Simulation summary

rhombohedral GaAlPSb (R3m) | DFT (PBE) | volume 25.1 Å³ per atom
portlandite (CaH$_{2}$O$_{2}$) | PBE+D3(BJ) | volume 10.6 Å³ per atom [experimental value: volume = 10.96 Å³/atom (diffraction)]
alpha-calcium digermanide | DFT (PBEsol) | volume 23.1 Å³ per atom
hexagonal Ca$_{3}$Ag$_{3}$As$_{2}$P (P$\bar{6}$) | DFT (r2SCAN) | volume 20.9 Å³ per atom
β-HgS (F-43m) | DFT (PBEsol) | volume 25.5 Å³ per atom [experimental value: volume = 25.05 Å³/atom (diffraction)]
Cd (Fm-3m) | PET-OMat-S (machine-learned potential) | volume 22.7 Å³ per atom [experimental value: Cd (P63/mmc): volume = 21.59 Å³/atom (diffraction)]
trigonal InAlPAs (P3m1) | optB86b-vdW | volume 24.5 Å³ per atom
tetragonal CaSn$_{2}$CuO$_{4}$ (P4mm) | PBE+D3(BJ) | volume 14.7 Å³ per atom
monoclinic WMo$_{5}$ (P2/m) | DFT (PBEsol) | volume 15.4 Å³ per atom
cubic diamond (carbon) | PET-MAD-S 1.6 (machine-learned potential) | volume 5.6 Å³ per atom [experimental value: volume = 5.67 Å³/atom (diffraction)]
titanium(IV) oxide-II (Pbcn) | Buckingham (force field) | volume 10.0 Å³ per atom [experimental value: TiO2 (P42/mnm): volume = 10.41 Å³/atom (diffraction)]
Hf3Zr2 (C2/m) | DFT (PBE) | volume 22.9 Å³ per atom
delafossite CuRhO2 (R-3m) | PET-OMAD-S (machine-learned potential) | volume 11.5 Å³ per atom [experimental value: volume = 11.71 Å³/atom (diffraction)]
monoclinic Mg$_{4}$ZnO$_{5}$ (C2/m) | MACE-MPA-0+D3(BJ) (machine-learned potential) | volume 9.4 Å³ per atom
monoclinic SnSSe (Cm) | PBE+D3(BJ) | volume 24.0 Å³ per atom
triclinic Bi$_{3}$SbSeTe$_{5}$ (P1) | PBE+D3(BJ) | volume 32.5 Å³ per atom